According to PET-OMat-S (machine-learned potential), dititanium nitride (space group R-3m, No. 166) (external pressure of 8 GPa) has a volume of 12.0 A^3/atom. In the lab, Ti2N (I41/amd) at ambient pressure shows a volume of 12.58 Å³/atom (diffraction).
At the r²SCAN level, CrFePt2Pd2Cu2 (space group C222, No. 21) (remark: not the ground state) shows a volume of 13.8 A^3/atom.
At the LDA level, BaMg2AgZn (space group I4mm) shows a volume of 24.2 A^3/atom.
According to r²SCAN, Cs2VOF5 (space group I4mm, No. 107) has a volume of 20.2 A^3/atom.